crystal	space group	case	method	remark	result	experimental value
CuIn2PS2	I-4m2	-	DFT-PBEsol	-	ρ 4.822 g/cm^3; average nearest-neighbor distance 2.408 Å; a-axis lattice constant 4.015 Å; unit-cell parameter c 16.59 Å; average nearest-neighbor distance at the 4-coordinate P site 2.513 Å	-
SrPbTi2O6	Pmm2, no. 25	-	MACE-MPA-0 (machine-learned potential)	-	isotropic shear modulus μ (Hill approximation) 37.24 GPa; E_VRH 91.52 GPa; ν_VRH 0.229; aggregate compressional wave velocity V_P 4.293 km/s; shear sound speed (polycrystalline) 2.546 km/s; Θ_D (elastic) 347.8 K	-
HgBr	I4/mmm, no. 139	under uniaxial strain of +0.8% in the [100] direction	DFT-r2SCAN	-	theoretical energy gap 2.18 eV	-
TiAl	Cmmm	-	revTPSS	doubtful	average Fermi velocity 3.750 10⁵ m/s	-
Zn3GeO4	Cm, no. 8	-	DFT-HSE06	-	theoretical smallest direct gap 2.567 eV	-
KCuMoN2	P-4m2, no. 115	-	DFT-PBE	-	ρ 4.508 g/cm^3; average nearest-neighbor distance 2.215 Å; a-axis lattice constant 3.643 Å; unit-cell parameter c 6.288 Å; average nearest-neighbor distance at the 4-coordinate Mo site 2.056 Å	-
Al2CS	R3m	-2.4% biaxial strain in the (0001) plane	PBE+D3	-	CBM effective mass 0.33 m_0	-
FeSi	Fm-3m, no. 225	-	DFT-PBE	not the ground state	theoretical energy gap 0.00 eV	FeSi (B20, P213): band gap = 0.06 eV (approximate value)
TiMoSSe3	P3m1, no. 156	-	DFT (LDA)	doubtful	near-Fermi-level density of states (DOS, window half-width ≈ 0.2 eV) 0.267 states/eV per atom	-
GeSi7C8	P3m1, no. 156	under +0.75% shear between [1-100] and [0001]	HSE06@PBE	-	theoretical smallest direct gap 4.370 eV	-
zircon-type BNbO4	-	under +3% shear between [110] and [001]	DFT-PBE	-	directional harmonic mean hole mass ⟨1/m_h*⟩⁻¹ 1.901 m_0; strain energy 3.693 meV atom⁻¹; shear stress σ_s 4.342 GPa	-
Ta2O5	Pbam, no. 55	-	DFT-PBEsol	doubtful: it includes the strain energy of another functional's geometry	E − E(I4/mmm) -55.67 meV atom⁻¹	-
BaAl4	I4/mmm, no. 139	biaxially strained by +3% in the (001) plane	DFT-PBE	-	cell volume per atom 24.6 Å³/atom	-
Ca4GaSb	R-3m, no. 166	-	DFT (LDA)	-	cell volume per atom 31.4 Å³/atom	-
TiV2TaO8	Pm, no. 6	-	MACE-MPA-0 (machine-learned potential)	-	minimum optical phonon frequency ω_min at the Γ point (imaginary modes negative) 23.15 cm-1	-
Mo4STe7	-	two-dimensional (2D) nanosheet	DFT-PBE	doubtful	work function φ 4.47 eV	-
NaCu2	Fd-3m, no. 227	constrained to the NaAg2 lattice	DFT (LDA)	without LO-TO splitting	highest-frequency Γ mode without LO–TO splitting 164 cm-1	-
BaPbZr2O6	P4/mmm, no. 123	biaxially strained by +1% in the (001) plane	DFT-PBE	-	strain energy 2.822 meV atom⁻¹; mean in-plane normal stress in the tension-positive convention 3.099 GPa	-
Ni4GeSi	P-6m2	-	r2SCAN+rVV10	-	near-Fermi-level density of states (DOS, window half-width ≈ 0.2 eV) 0.550 states/eV per atom	-
Li2CO3	C2/c, no. 15	-	DFT-PBE	-	CBM effective mass 2.87 m_0	-
TiSn3S4Te4	C2/m, no. 12	-	DFT-PBEsol	-	cell volume per atom 26.6 Å³/atom	-
InBr	Cmcm	-	rev-vdW-DF2	-	theoretical smallest direct gap 1.263 eV	smallest direct gap = 2.33 eV (2 K, polarised reflection)
Ta3TiSi8	C222, no. 21	under uniaxial strain of +2.4% in the [010] direction, other dimensions fixed	LAK	-	theoretical energy gap 0.00 eV	-
Li2Au3Cl6	C2/m, no. 12	under 4.5 GPa pressure	DFT-PBE	-	cell volume per atom 20.1 Å³/atom	-
low cristobalite (SiO2)	-	under uniaxial strain of +2% in the [110] direction, other dimensions fixed	PBE+D3(BJ)	-	theoretical smallest direct gap 5.479 eV	unstrained SiO2 (P42/mnm): optical gap = 8.75 eV (single crystal, 290 K, optical absorption threshold)
HfTaSi2	P4/mmm, no. 123	-	DFT-PBEsol	-	near-Fermi-level density of states (DOS, window half-width ≈ 0.2 eV) 0.526 states/eV per atom; average Fermi velocity 4.854 10⁵ m/s; isotropic shear modulus μ (Hill approximation) 59.61 GPa; E_VRH 157.7 GPa; C11 225.5 GPa; C12 176.0 GPa	-
In3GaSbP3	R3m	-1.5% biaxial strain in the (0001) plane	DFT (LDA)	doubtful: the gap is so narrow that the bands may be crossed or inverted	theoretical smallest direct gap 0.030 eV	-
Nb3Zr2N5	R-3m, no. 166	-	DFT-PBEsol	doubtful: it includes the strain energy of another functional's geometry	formation energy -1.73 eV atom⁻¹	-
GaAl3AsSb3	Cm, no. 8	biaxially strained by -1% in the (100) plane	DFT-PBEsol	-	cell volume per atom 27.1 Å³/atom	-
Pt2Ru2GeSi3	Pm, no. 6	-	PET-OMAD-S (machine-learned potential)	-	cell volume per atom 14.3 Å³/atom	-
Cr2Cl5	C2/c	-	MACE-MPA-0 (machine-learned potential)	without LO-TO splitting	highest-frequency Γ mode without LO–TO splitting 302 cm-1	-
W3MoSi8	C2/m, no. 12	under 10 GPa pressure	DFT-PBEsol	-	a-axis lattice constant 12.23 Å; cell length b 3.158 Å; unit-cell parameter c 8.359 Å; ρ 9.383 g/cm^3; average nearest-neighbor distance 2.572 Å; shortest center-to-vertex distance in the W coordination polyhedron 2.576 Å	-